Simulation summary

We ran r2SCAN on CuAlTe2 (I-42d) and found that its volume is 27.4 Å³/atom.
We ran vdW-DF-cx on B1 rubidium fluoride and found that its volume is 22.6 Å³/atom. When it is measured, the volume is 22.43 Å³/atom (diffraction).
We ran PBE+D3 on lutetium nickel borocarbide (I4/mmm) and found that its volume is 10.3 Å³/atom.
When Ag7P3PbS12 (P21/c) is calculated with AM05, the volume is 21.3 Å³/atom. As measured, Ag7P3PbS12 (P21/c) has a volume of 21.37 Å³/atom (293 K, diffraction).